Simulation summary

Calculations on zeta′-Au₅Sn (+2.4% uniaxial deformation along [0001], cell otherwise fixed) with GGA-PBEsol (remark: doubtful) yield a total energy per atom referenced to zero strain of 5.957 meV/atom. Calculations on B2 RuGa (Pm-3m) with r²SCAN yield an electrical resistivity at 300 K of 10.7 μΩ-cm. With GGA-PBEsol, we obtain for cubic AsB a maximum phonon frequency at Γ (simulation cell) of 731.2 cm-1. With RPBE, we obtain for L12 Ag₃Mg (Pm3̄m, No. 221) a volume per atom of 18.6 A^3/atom. In experiments on Ag3Mg (Pm-3m), the volume is 17.34 Å³/atom (diffraction). With LDA, we obtain for AsMg₃Sb (C2/m, No. 12) a volume per atom of 22.7 A^3/atom. Calculations on hcp Zn (P6₃/mmc, No. 194) (+3% biaxial strain parallel to (112̄0)) with LDA yield a volume per atom of 14.5 A^3/atom. Measurements on unstrained Zn (P63/mmc) find a volume of 15.21 Å³/atom (diffraction). Calculations on CuScSn (F4̄3m, No. 216) with GGA-PBEsol (remark: without LO-TO splitting) yield a maximum zone-center phonon frequency (no LO-TO splitting) of 231 cm-1. With HSEsol, we obtain for BeTe (F-43m) (+1.2% biaxial strain in the (110) plane) a computed minimum direct band gap of 4.258 eV. In the lab, unstrained BeTe (F-43m) shows a smallest direct gap of 4.1 eV (298 K).